When Rh$_2$Si$_2$U [Fmmm, No. 69] is calculated with DFT-LDA, the magnetic moment is 0.00 μB/atom.

We ran r2SCAN meta-GGA on CoHfScZn [P4mm, No. 99] (spins alternating (100) planes) and found that its density of states within about 0.4 eV of the Fermi level is 0.603 states/eV per atom.

When BaNiP$_2$V [I-4m2, No. 119] (+2% biaxial strain in the (001) plane, other dimensions held) is calculated with PBEsol+DMFT, the largest lasting moment of a d shell in the paramagnet is 0.814 μB, the largest instantaneous moment of a d shell is 2.020 μB and the mass enhancement of the quasiparticles is 1.766.

When CMo$_2$NTi$_2$ [Imm2, No. 44] (-4.5% biaxial strain in the (100) plane) is calculated with DFT-LDA, the density of states within about 0.2 eV of the Fermi level is 0.753 states/eV per atom.

We ran DFT (PBEsol) on CoIn2Ni9 [P4/mmm] and found that its magnetic moment is 0.43 μB/atom.

We ran r2SCAN meta-GGA on CrFe$_4$V$_5$ [P4/mmm, No. 123] (remark: doubtful; without LO-TO splitting) and found that its highest zone-center phonon is 300 cm-1.

When NW [Pnma, No. 62] is calculated with DFT (PBEsol), the bulk modulus is 396 GPa. In the lab, NW (P-6m2) shows a bulk modulus of 342 GPa (powder, hydrostatic volume compression).

When Br$_2$Cl$_4$KMoRb [C2, No. 5] (+1.2% uniaxial strain along [001]) is calculated with r2SCAN meta-GGA, the magnetic moment is 0.22 μB/atom.

We ran HISS on NiSe$_6$Ta$_2$ [C2/m, No. 12] and found that its density of states within about 0.2 eV of the Fermi level is 0.118 states/eV per atom.

We ran r2SCAN+SOC on La$_4$Pd$_3$Rh [P-1, No. 2] (P1 order with 50% unlike pairs) (remark: doubtful: it includes the strain energy of another functional's geometry) and found that its energy relative to the Cm order is -3.314 meV/atom.

We ran PET-OMat-S (machine-learned potential) on Al$_5$Ir [P4/mmm, No. 123] and found that its shear modulus (Hill average) is 35.39 GPa, its Young's modulus (Hill average) is 94.67 GPa, its elastic constant C11 is 191.3 GPa, its elastic constant C12 is 62.60 GPa, its elastic constant C13 is 56.22 GPa and its elastic constant C33 is 148.3 GPa.

When ScOI [C2/m] (-1% biaxial strain in the (100) plane) is calculated with HSE06+D3, the lattice constant a is 19.82 Å, the lattice constant b is 3.814 Å, the lattice constant c is 7.125 Å, the density is 4.644 g/cm³, the mean distance to the nearest neighbour is 2.397 Å and the shortest distance from I to its first shell of neighbours is 2.885 Å. When ScOI (C2/m) is measured, a = 19.333, b = 3.861, c = 7.224 Å (on the paper's own axes).

We ran r2SCAN meta-GGA on As$_4$B$_3$Ga$_3$Sb$_2$ [P3m1, No. 156] (-3.6% biaxial strain in the (0001) plane) (remark: doubtful) and found that its shortest distance from Sb to its first shell of neighbours is 2.258 Å.

We ran DFT (PBEsol) on Ba$_3$OS$_2$ [P-3m1, No. 164] (P3m1 order with 17% unlike pairs) and found that its electron effective mass is 0.44 m_e.

We ran DFT (PBEsol) on Rb3CoH6 [Fm-3m] and found that its static dielectric constant is 8.5.

We ran HSE06 hybrid DFT on Pb4Sn2Se5Te [P3m1] (at 6 GPa) (remark: doubtful: the k-mesh, or the interpolation on it, may be too coarse) and found that its volume is 26.8 Å³/atom.

When Ge$_2$H$_8$N$_2$ [P2$_1$/c, No. 14] (at 2 GPa) is calculated with MACE-MPA-0+D3(BJ) (machine-learned potential), the volume is 10.4 Å³/atom.

When Ag$_2$GeO$_4$Pb [I222, No. 23] (at 8 GPa) is calculated with DFT (PBEsol), the calculated band gap is 0.58 eV.

We ran r2SCAN+SOC on Ba$_2$NRuZn [P4/mmm, No. 123] and found that its volume is 25.2 Å³/atom.

When Li7Ni2 [P-31m] (on the lattice of Li7Au2) is calculated with DFT (PBEsol), the calculated band gap is 0.00 eV.

We ran HSE06 hybrid DFT on C$_3$NNb$_2$V$_2$ [R-3m, No. 166] and found that its volume is 9.8 Å³/atom.

We ran r2SCAN+D3(BJ) on MgO$_4$Sn$_3$ [I4mm, No. 107] (+1.2% shear strain between [110] and [001]) and found that its hole mass (harmonic mean over directions) is 0.931 m_e, its energy relative to the unstrained cell is 0.164 meV/atom and its shear stress is 0.204 GPa.

When ZrV2N [P4/nmm] is calculated with DFT (PBEsol), the bulk modulus is 220 GPa.

We ran optB88-vdW on In5Sn3 [P4/mmm] and found that its volume is 29.0 Å³/atom.